Simulation summary

Within HSE06, Sc2PbGe (Pm) is found to have a theoretical band gap E_g of 0.00 eV.

Y2Pt3PdAl2 (P3m1) was studied in PET-OMAD-S (machine-learned potential), where its second-order elastic constant C44 equals 47.87 GPa, its Hill-averaged Poisson ratio equals 0.337, its longitudinal acoustic velocity (polycrystalline average) equals 4.222 km/s, its transverse sound velocity v_t of the polycrystalline aggregate equals 2.095 km/s and its θ_D from elastic constants equals 265.8 K.

Within HSE06+D3, AuC₂N₃ (#63) (biaxial ε_∥ = -2.4%, (001) plane) is found to have a theoretical E_g^dir of 3.531 eV, a strain energy of 1.798 meV per atom and a ⟨σ_∥⟩ (tension positive) of -0.600 GPa.

Within AM05, AgZn2InSe4 (I-42m) is found to have an electron effective mass m* of 0.06 m_e.

Within PBEsol, Ba₄Ge₃O₁₀ (#139) is found to have an average volume per atom of 13.0 Å^3/atom.

Within PBEsol, ZnO (P63/m) is found to have an average volume per atom of 14.2 Å^3/atom. In experiments on ZnO (P63mc), the volume is 11.90 Å³/atom (293 K, diffraction).

Within PBEsol, CsScSe₂ (#164) is found to have a second-order elastic constant C13 of 22.20 GPa, a second-order elastic constant C33 of 99.95 GPa, a second-order elastic constant C44 of 22.33 GPa, a Hill-averaged Poisson ratio of 0.258, a longitudinal acoustic velocity (polycrystalline average) of 3.872 km/s and a transverse sound velocity v_t of the polycrystalline aggregate of 2.211 km/s.

LiHfIrGe (#216) was studied in BEEF-vdW, where its second-order elastic constant C44 equals 101.7 GPa, its Hill-averaged Poisson ratio equals 0.304, its longitudinal acoustic velocity (polycrystalline average) equals 4.455 km/s, its transverse sound velocity v_t of the polycrystalline aggregate equals 2.365 km/s and its θ_D from elastic constants equals 316.8 K.

Within PET-OMat-S (machine-learned potential), Mo2IrNi (Pmm2) is found to have a min. optical phonon freq. at Γ (imag. as negative) of 95.18 cm^-1.

Within r2SCAN, calcium ferrite-type SrIn₂O₄ (biaxial ε_∥ = -1%, (010) plane) is found to have a theoretical band gap E_g of 2.64 eV. Measurements on unstrained SrIn2O4 (tunnel structure, Pnma) find a band gap of 3.6 eV.

Within PET-OMat-S (machine-learned potential), Ti3Bi2 (R-3m) is found to have a bulk modulus B_0 of 76 GPa.

Within HSE06, Na₂Li₂CaP₂ (#166) (in the Na₂Li₂SrP₂ lattice) is found to have a theoretical band gap E_g of 1.68 eV.

BaCu₂As₂ (#129) (in the BaCu₂Sb₂ lattice) was studied in PBEsol (remark: without LO-TO splitting), where its highest phonon wavenumber at q = 0 (without LO–TO splitting) equals 161 cm^-1.

TiAl3-type Pd₃In was studied in MVS, where its theoretical band gap E_g equals 0.00 eV.

Within PET-OMat-S (machine-learned potential), Ti₂HfN₃ (#71) is found to have a formation energy of -1.78 eV atom⁻¹.

Within r2SCAN, ZrTa₂B (#12) is found to have a theoretical band gap E_g of 0.00 eV.